First-principles data

Task: estimate the PBE+D3(BJ) result for MoTaSSe3 in #156 (+1% biaxial strain in the (0001) plane).
Answer: cell length a 3.354 Å and lattice constant c 12.45 Å

Task: estimate the PBEsol result for ZrCo2Si2 in #139.
Answer: cell length a 3.705 Å and lattice constant c 9.584 Å

Experimentally, Sc (Fm-3m) has a = 4.541 Å (diffraction).
Task: estimate the r2SCAN result for scandium (Sc) in #225.
Answer: cell length a 4.648 Å

Task: estimate the PBE+D3(BJ) result for fluorine at the oxygen position in tin monoxide (SnO) in #31 (doped with 12.5% fluorine and biaxially strained by -0.5% in the (010) plane).
Answer: cell length a 3.334 Å, lattice parameter b 5.706 Å, lattice constant c 3.848 Å, ⟨dNN⟩ (dopant site, 3-fold coordination) 2.380 Å and atomic volume change ΔΩ/Ω0 -0.487 %

Q: What does PBE give for silver at the calcium position in Zn2CaSb2 in #164 (substituted fraction x = 1/6)?
A: The cell length a is 4.452 Å, the lattice constant c is 7.505 Å, the ⟨dNN⟩ (dopant site, 6-fold coordination) is 3.096 Å and the atomic volume change ΔΩ/Ω0 is -1.576 %.

Q: What does PBEsol give for selenium at the phosphorus position (next to 1 B) in GaB2P3 in #156 (substituted fraction x = 1/12)?
A: The cell length a is 3.386 Å, the lattice constant c is 8.596 Å, the mean nearest-neighbor distance dNN of the dopant site is 2.104 Å and the atomic volume change ΔΩ/Ω0 is 0.677 %.

Q: What does PBEsol give for Zn2SeTe in #156?
A: The cell length a is 4.135 Å, the lattice constant c is 6.795 Å, the mass per unit volume is 5.566 g/cm³, the average nearest-neighbour interatomic distance is 2.492 Å and the min. internuclear distance is 2.442 Å.

Task: estimate the PBE result for TaMnSi4 in C2/m.
Answer: cell length a 8.422 Å, lattice parameter b 3.221 Å, lattice constant c 6.322 Å, mass per unit volume 7.262 g/cm³, average nearest-neighbour interatomic distance 2.552 Å and conventional unit-cell parameter β 111.8 deg

Task: estimate the PBE result for Ga8AuSb in #5.
Answer: cell length a 6.196 Å, lattice parameter b 10.86 Å and lattice constant c 6.113 Å

Task: estimate the PBEsol result for Si3C2Ge in #156.
Answer: cell length a 3.273 Å and lattice constant c 8.902 Å

Q: What does PBE+D3(BJ) give for Mo2Ta2S7Te in #8?
A: The cell length a is 25.30 Å, the lattice parameter b is 3.217 Å, the lattice constant c is 5.679 Å and the conventional unit-cell parameter β is 102.3 deg.

Q: What does PBE give for Pb substituting for In (next to 6 In and 6 Sc) in ScTaInC in P-6m2 (12.5% Pb)?
A: The cell length a is 3.241 Å, the lattice constant c is 14.79 Å, the ⟨dNN⟩ (dopant site, 12-fold coordination) is 3.218 Å and the atomic volume change ΔΩ/Ω0 is 0.170 %.

Q: What does PBEsol give for PtCuAl4 in P4/mmm?
A: The cell length a is 4.113 Å and the lattice constant c is 5.832 Å.

Task: estimate the PBE result for a film with its surfaces parallel to the (110) planes of sodium chloride (NaCl) (roughly 8 angstroms thick).
Answer: cell length a 4.020 Å, lattice parameter b 5.684 Å, average nearest-neighbour interatomic distance 2.727 Å and thickness d from the bottommost to the topmost atom 6.082 Å

Task: estimate the PBE result for a two-dimensional crystal of antimony trisulfide (Sb2S3).
Answer: cell length a 3.921 Å, lattice parameter b 6.795 Å, average nearest-neighbour interatomic distance 2.723 Å, thickness d from the bottommost to the topmost atom 6.508 Å and average distance from S to its 3 nearest neighbors 2.755 Å

Q: What does PBE give for Fe2PtPdB2 in Fmm2?
A: The cell length a is 4.596 Å, the lattice parameter b is 7.365 Å, the lattice constant c is 7.730 Å, the mass per unit volume is 11.04 g/cm³, the average nearest-neighbour interatomic distance is 2.277 Å and the average distance from Pd to its 4 nearest neighbors is 2.263 Å.

Q: What does PBE give for W substituting for Ti in HfZrTiN3 in P3m1 (1 in 4)?
A: The cell length a is 3.175 Å, the lattice constant c is 7.690 Å, the ⟨dNN⟩ (dopant site, 6-fold coordination) is 2.214 Å and the atomic volume change ΔΩ/Ω0 is 0.113 %.

Task: estimate the PBEsol result for nitrogen at the oxygen position (4-fold site) in ZnHgO2 in #160 (doped with 7.14% nitrogen).
Answer: cell length a 3.317 Å, lattice constant c 17.76 Å, ⟨dNN⟩ (dopant site, 4-fold coordination) 1.997 Å and atomic volume change ΔΩ/Ω0 -0.426 %

Task: estimate the PBEsol result for AlInPAs in #160.
Answer: cell length a 4.073 Å, lattice constant c 20.08 Å, mass per unit volume 4.277 g/cm³, average nearest-neighbour interatomic distance 2.472 Å and min. internuclear distance 2.446 Å

Q: What does PBEsol give for lead at the indium position (next to 3 As and 1 Sb) in In3AsSb2 in #156 (doped with 16.7% lead)?
A: The cell length a is 4.584 Å, the lattice constant c is 11.07 Å, the ⟨dNN⟩ (dopant site, 4-fold coordination) is 2.822 Å and the atomic volume change ΔΩ/Ω0 is 3.389 %.

Task: estimate the PBEsol result for indium at the zinc position in zinc aluminate (ZnAl2O4) in #63 (substituted fraction x = 1/6).
Answer: cell length a 2.815 Å, lattice parameter b 9.289 Å, lattice constant c 9.581 Å, ⟨dNN⟩ (dopant site, 6-fold coordination) 2.255 Å and atomic volume change ΔΩ/Ω0 2.961 %

Q: What does PBEsol give for tin at the aluminum position (site 1 of 3) in AlGaSb2 in #156 (substituted fraction x = 1/12)?
A: The cell length a is 4.368 Å, the ⟨dNN⟩ (dopant site, 4-fold coordination) is 2.828 Å and the atomic volume change ΔΩ/Ω0 is 1.510 %.

Q: What does PBEsol give for N substituting for C (next to 2 B and 1 C) in LiB3C3 in Amm2 (1 in 12)?
A: The cell length a is 3.504 Å, the lattice parameter b is 7.940 Å, the lattice constant c is 4.727 Å, the ⟨dNN⟩ (dopant site, 3-fold coordination) is 1.476 Å and the atomic volume change ΔΩ/Ω0 is -0.736 %.

Q: What does PBE give for Zn3Mg5O8 in #2?
A: The cell length a is 3.030 Å, the lattice parameter b is 6.764 Å and the lattice constant c is 8.016 Å.

Task: estimate the PBEsol result for silicon at the phosphorus position (next to 2 Al and 2 In) in Al3In2P4As in #44 (doped with 12.5% silicon).
Answer: cell length a 3.959 Å, lattice parameter b 20.18 Å, lattice constant c 5.746 Å, ⟨dNN⟩ (dopant site, 4-fold coordination) 2.506 Å and atomic volume change ΔΩ/Ω0 1.010 %

In the lab, ZnSiO3 (R-3) shows a = 4.746, c = 13.757 Å (ilmenite).
Task: estimate the PBE result for zinc metasilicate ilmenite.
Answer: cell length a 4.804 Å and lattice constant c 14.00 Å

Task: estimate the PBEsol result for Ag4SrPSb in #160.
Answer: cell length a 4.549 Å and lattice constant c 24.39 Å

Q: What does PBEsol give for cobalt at the nickel position in CuAl2-type NiTa2 (substituted fraction x = 1/8)?
A: The cell length a is 6.148 Å, the lattice constant c is 4.825 Å, the ⟨dNN⟩ (dopant site, 10-fold coordination) is 2.561 Å and the atomic volume change ΔΩ/Ω0 is -0.116 %.

Task: estimate the r2SCAN result for zinc at the aluminum position (6-fold site) in δ-Al3Pd2 (substituted fraction x = 1/18).
Answer: cell length a 4.205 Å, lattice constant c 5.186 Å, ⟨dNN⟩ (dopant site, 6-fold coordination) 2.580 Å and atomic volume change ΔΩ/Ω0 0.014 %

Q: What does PBEsol give for Cl substituting for O (site 3 of 4) in Cu4InGa3O8 in P-3m1 (4.17% Cl)?
A: The cell length a is 3.052 Å, the lattice constant c is 23.13 Å, the mean nearest-neighbor distance dNN of the dopant site is 2.131 Å and the atomic volume change ΔΩ/Ω0 is 0.951 %.

In experiments on KO3Br (R3m), a = 6.011, c = 8.152 Å and the density is 3.27 g/cm³ (hexagonal, 298 K).
Task: estimate the PBE result for KO3Br in #160.
Answer: cell length a 6.049 Å, lattice constant c 8.870 Å, mass per unit volume 2.960 g/cm³, average nearest-neighbour interatomic distance 1.924 Å and min. internuclear distance 1.685 Å

Q: What does PBEsol give for Mo substituting for Hf (next to 3 C and 3 N) in Hf2CN in R-3m (under -0.5% of biaxial strain in the (0001) plane ({111} on the underlying cubic axes), 1 in 16)?
A: The cell length a is 3.206 Å, the lattice constant c is 31.39 Å, the ⟨dNN⟩ (dopant site, 6-fold coordination) is 2.270 Å and the atomic volume change ΔΩ/Ω0 is -0.552 %.